DFT-PBEsol gives In1 Rh1 Zn2 (space group I-4m2, tetragonal) a volume of 15.1 A^3/atom.
PET-OMat-S (machine-learned potential) predicts that Ga1 La1 Ni2 (space group P63/mmc, hexagonal) has a volume of 18.3 A^3/atom.
HSE12s+SOC predicts that Se1 Zr2 (space group P4/nmm, tetragonal) has a volume of 21.3 A^3/atom. In experiments on Se1 Zr2 (Pnnm), the volume is 19.91 Å³/atom (diffraction).
hybrid DFT (HSE06) gives As2 Ga2 In5 Sb5 (space group R3m, rhombohedral) (at 3 GPa) a volume of 29.9 A^3/atom.
PET-MAD-S 1.6 (machine-learned potential) predicts that scheelite-type SrMoO4 (space group I41/a) (+0.75% biaxial strain in the (001) plane) has a volume of 14.7 A^3/atom. As measured, unstrained SrMoO4 (I41/a) has a volume of 14.59 Å³/atom (diffraction).
rMS-RPBEl gives delafossite AgInO2 (+2.4% uniaxial strain along [1-100]) a volume of 15.4 A^3/atom. As measured, unstrained AgInO2 (R-3m) has a volume of 14.63 Å³/atom (diffraction).
PET-OMAD-S+D3(BJ) (machine-learned potential) predicts that tungstenite (WS2) (space group P63/mmc, hexagonal) (-1.5% uniaxial strain along [1-100]) has a volume of 16.4 A^3/atom. In the lab, unstrained WS2 (P63/mmc) shows a volume of 17.68 Å³/atom (diffraction).
rMS-RPBEl predicts that W2Ru2CuAl3 (space group P4mm) has a volume of 14.6 A^3/atom.
DFT-PBEsol gives Ir3 Mo1 Ru3 Ti1 (space group P4mm, tetragonal) a volume of 14.0 A^3/atom.
DFT-PBEsol gives TaNb3BC3 (space group Cm) a volume of 10.8 A^3/atom.
DFT (r2SCAN) gives Ca1 Cd2 Sn2 Sr1 (space group P3m1, trigonal) a volume of 27.9 A^3/atom.
DFT (r2SCAN) predicts that Br2 Cl4 In1 K2 Li1 (space group P1, triclinic) has a volume of 32.9 A^3/atom.
DFT (LDA) predicts that chalcopyrite ZnSnP2 (space group I-42d) (-0.8% uniaxial strain along [001]) has a volume of 21.6 A^3/atom.
DFT (r2SCAN) predicts that Au1 In1 (space group P-1, triclinic) has a volume of 21.7 A^3/atom.
PBEsol+U gives Mg2 S1 Te3 Zn2 (space group Pmm2, orthorhombic) (+2% uniaxial strain along [100]) a volume of 27.7 A^3/atom.
DFT-PBEsol predicts that Cd4 O1 Se3 (space group P-43m, cubic) has a volume of 24.7 A^3/atom.